DFT results

DFT (PBEsol) predicts that FeVO3 [R3c] (-1.5% biaxial strain in the (0001) plane) (remark: doubtful) has a volume of 9.5 Å³ per atom.
DFT (PBEsol) gives trigonal PtTe₄V [P-3m1] a crystal density of 8.420 g/cc, a mean nearest-neighbour distance of 2.695 Å, a length of lattice vector a of 3.917 Å, a cell parameter along the c axis of 11.23 Å and an average distance from the V site to its 6 nearest neighbors of 2.727 Å.
revPBE predicts that a two-dimensional crystal of Mn₂PSbSe₆ has a theoretical energy band gap of 0.00 eV.
r2SCAN meta-GGA gives beta-tridymite O₂Si [P6₃/mmc] (at 4 GPa) a volume of 16.5 Å³ per atom. Experiment gives O2Si (P63/mmc) at ambient pressure a volume of 15.23 Å³/atom (diffraction).